First-principles data

Sn6GeSi9 [#160]
functional: GFN1-xTB (tight binding)
remark: without LO-TO splitting
highest Γ-point phonon frequency: 454 cm⁻¹

HfTi2MoN4 [#123]
functional: MACE-MPA-0 (machine-learned potential)
remark: without LO-TO splitting
highest Γ-point phonon frequency: 527 cm⁻¹

CoPt2Si6 [#139]
functional: PET-OMat-S (machine-learned potential)
remark: without LO-TO splitting
highest Γ-point phonon frequency: 399 cm⁻¹

SnSi3 [#42], +1% [001] uniaxial strain
functional: DFT-LDA
remark: without LO-TO splitting
highest Γ-point phonon frequency: 482 cm⁻¹

Cd5SeTe4 [R3m]
functional: Stillinger-Weber (force field)
remark: without LO-TO splitting
highest Γ-point phonon frequency: 234 cm⁻¹

H2MnO2, sheet, -1% biaxial strain in its plane
functional: GGA-PBEsol
remark: without LO-TO splitting
highest Γ-point phonon frequency: 3726 cm⁻¹

rocksalt caesium iodide, (001) plane strained biaxially by +3%, remaining dimensions unchanged
functional: PET-MAD-S 1.6 (machine-learned potential)
remark: without LO-TO splitting
highest Γ-point phonon frequency: 64 cm⁻¹
experimental value: unstrained CsI (Pm-3m): highest zone-centre phonon 63.7 cm⁻¹ (give or take 1.7)

common salt
functional: PBE+D3
remark: without LO-TO splitting
highest Γ-point phonon frequency: 156 cm⁻¹
experimental value: NaCl (Fm-3m): highest zone-centre phonon 164 cm⁻¹ (film, far-infrared transmission)

YAl4N5 [R-3m]
functional: PET-MAD-S 1.6 (machine-learned potential)
remark: without LO-TO splitting
highest Γ-point phonon frequency: 804 cm⁻¹

Cs3RbPt2Cl12 [#115], strained +6.75% in shear between [001] and [100]
functional: r2SCAN meta-GGA
remark: without LO-TO splitting
highest Γ-point phonon frequency: 333 cm⁻¹

Cd2MgMoO6 [#87]
functional: PET-OMat-S (machine-learned potential)
remark: without LO-TO splitting
highest Γ-point phonon frequency: 797 cm⁻¹

tetragonal lithium indate, +2% [001] uniaxial strain
functional: PET-OMAD-S (machine-learned potential)
remark: without LO-TO splitting
highest Γ-point phonon frequency: 563 cm⁻¹

TaWC2 [#123], (001) in-plane biaxial strain of +0.75%
functional: GGA-PBEsol
remark: without LO-TO splitting
highest Γ-point phonon frequency: 630 cm⁻¹

hafnium monosilicide [#65]
functional: GGA-PBEsol
remark: without LO-TO splitting
highest Γ-point phonon frequency: 318 cm⁻¹

SiO2 [P3121], +1.2% biaxial strain in the (0001) plane
functional: r2SCAN meta-GGA
remark: without LO-TO splitting
highest Γ-point phonon frequency: 1165 cm⁻¹
experimental value: unstrained SiO2 (P3221): highest zone-centre phonon 1157 cm⁻¹ (1.5 K, infrared reflectivity fit)

MgZnSe2 [#156], +2.25% [11-20] uniaxial strain
functional: GGA-PBE
remark: without LO-TO splitting
highest Γ-point phonon frequency: 281 cm⁻¹